First-principles data

* monoclinic NaCoNi2O6 (100) (C2/m), d_slab = 9.3 Å: r2SCAN mean distance to the nearest neighbour 1.880 Å, distance between the film's outermost nuclei 8.964 Å, shortest distance between two atoms 1.765 Å
* tetragonal La2AgGa2 (100) (P4/mbm), d_slab = 14.2 Å: r2SCAN density of states within about 0.2 eV of the Fermi level 0.958 states/eV per atom
* eta-AuSn4 (Ccce): r2SCAN volume 25.5 Å³ per atom [lab value: AuSn4 (Aea2): volume = 24.84 Å³/atom (diffraction)]
* rhombohedral BaSrSe2O6 (R-3), Sb-on-Se substitution, 1 of 8 replaced: HSE06 theoretical widest gap near the Fermi level 3.152 eV, theoretical gap between filled and empty levels 1.895 eV, net spin moment of the cell 1 μB